Calculations on AsSeBr (P3m1) with HSE06+D3 yield a strong-absorption onset (α = 10 μm⁻¹) of 2.136 eV, an optical reflectivity at a wavelength of 589 nm of 35.55 %, an optical constant n at 589 nm of 3.903, an imaginary part of the refractive index at 589 nm of 0.427, an optical constant n at 193 nm of 1.105 and an imaginary part of the refractive index at 193 nm of 2.472.
Calculations on Sc4RuCo (I422) (pressure: 4 GPa) with LDA yield a cell volume per atom of 17.2 Å³ per atom.
Calculations on AsOF (P21) (initialized in the P21 phase) with rev-vdW-DF2 yield a cell volume per atom of 16.5 Å³ per atom.
Calculations on Ba3PdO4 (R-3c) with PET-OMat-S (machine-learned potential) (remark: without LO-TO splitting) yield a highest-frequency Γ mode without LO–TO splitting of 543 cm-1.
With HSE06, we obtain for Zn2HgTe3 (P1) (+1.2% uniaxial deformation along [001]) a calculated minimum vertical band gap of 0.787 eV, an E(ε) − E(0) of 0.705 meV per atom and a uniaxial stress (+ tensile, − compressive) of 0.699 GPa.
Calculations on Ca2RuCu3O6 (C2/m) with optPBE-vdW (remark: doubtful: it includes the strain energy of another functional's geometry) yield a formation energy from the elements of -1.69 eV/atom.
With MACE-MPA-0 (machine-learned potential), we obtain for K2CuCoH6 (P-3m1) an elastic stiffness constant C44 of 6.80 GPa, a ν_H of 0.271, a polycrystalline longitudinal elastic wave velocity v_l of 4.546 km/s, a transverse sound velocity v_t of the polycrystalline aggregate of 2.549 km/s and a Debye temperature from elastic wave velocities of 360.9 K.
With r2SCAN, we obtain for LaMnPtGe2 (I-4m2) (-3% biaxial strain parallel to (001)) a net magnetic moment μ of 0.00 μB/atom.
Calculations on ZrV2 (P6/mmm) with r2SCAN (remark: doubtful) yield an average v_F of 2.644 10⁵ m/s.
Calculations on Cu4RuAl5 (P4/mmm) with PET-OMat-S (machine-learned potential) yield a VRH shear modulus G of 52.39 GPa, an E_VRH of 138.9 GPa, an elastic stiffness constant C11 of 166.2 GPa, an elastic stiffness constant C12 of 112.7 GPa, an elastic stiffness constant C13 of 112.4 GPa and an elastic stiffness constant C33 of 186.2 GPa.
Calculations on C6H8Br4Hg2N2 (P-1) with optB88-vdW (remark: doubtful: it includes the strain energy of another functional's geometry) yield a formation energy from the elements of -0.29 eV/atom.
Calculations on NbIr2 (C2/m) (lattice fixed to that of CrIr2) with r2SCAN yield a B_0 of 545 GPa.
With PET-OMAD-S (machine-learned potential), we obtain for BSb (P42/mnm) (+3.6% shear strain between [110] and [001]) an E(ε) − E(0) of 4.303 meV per atom and a stress in shear of 2.065 GPa.
Calculations on HgTaNi2 (P4/mmm) with PBEsol yield an average DOS within approximately ±0.2 eV of the Fermi level of 0.474 states/eV per atom, an average v_F of 3.820 10⁵ m/s, a VRH shear modulus G of 57.90 GPa, an E_VRH of 155.5 GPa, an elastic stiffness constant C11 of 236.5 GPa and an elastic stiffness constant C12 of 168.8 GPa.
Calculations on CsHfCl3 (P63/mmc) with PBEsol yield a cell volume per atom of 27.3 Å³ per atom.
With LDA, we obtain for BaZn2Si (P63/mmc) (lattice fixed to that of BaLi2Si) an average DOS within approximately ±0.2 eV of the Fermi level of 0.425 states/eV per atom.
With TM, we obtain for AgAu2InSn2 (P-4m2) a formation energy from the elements of -0.11 eV/atom.
Calculations on IrGe2 (Fm-3m) with BLYP yield an average DOS within approximately ±0.2 eV of the Fermi level of 0.440 states/eV per atom, an average v_F of 6.962 10⁵ m/s, a VRH shear modulus G of 23.47 GPa, an E_VRH of 65.81 GPa, an elastic stiffness constant C11 of 142.2 GPa and an elastic stiffness constant C12 of 96.64 GPa.
Calculations on Nb3Co2RuSi3 (P3m1) with SevenNet-l3i5 (machine-learned potential) yield an elastic stiffness constant C44 of 64.95 GPa, a ν_H of 0.426, a polycrystalline longitudinal elastic wave velocity v_l of 5.623 km/s, a transverse sound velocity v_t of the polycrystalline aggregate of 2.022 km/s and a Debye temperature from elastic wave velocities of 272.7 K.
Calculations on Ga4Al2N5P (Cm) (pressure: 2 GPa) with r2SCAN yield an a of 12.10 angstrom, a cell length b of 3.260 angstrom, a unit-cell edge length c of 7.741 angstrom, a crystal density of 4.890 g cm⁻³, a mean distance to the closest neighbouring atom of 1.954 angstrom and a minimum distance from P to its nearest neighbors of 2.194 angstrom.
Calculations on Hf4O4TeS3 (I4mm) with SevenNet-0+D3(BJ) (machine-learned potential) yield a formation energy from the elements of -2.51 eV/atom.
Calculations on beta-PbO (Pbcm) (-1.6% uniaxial strain along [001]) with GLLB-SC yield a calculated band gap of 4.01 eV. In the lab, unstrained PbO (orthorhombic beta, Pbcm) shows a band gap of 2.5 eV.
With SevenNet-0 (machine-learned potential), we obtain for Li2Tl2SiS6 (Cc) a VRH shear modulus G of 9.83 GPa, an E_VRH of 25.47 GPa, a ν_H of 0.295, a polycrystalline longitudinal elastic wave velocity v_l of 2.874 km/s, a transverse sound velocity v_t of the polycrystalline aggregate of 1.549 km/s and a Debye temperature from elastic wave velocities of 179.3 K.
With AM05, we obtain for C15 ScAl2 a cell volume per atom of 17.8 Å³ per atom.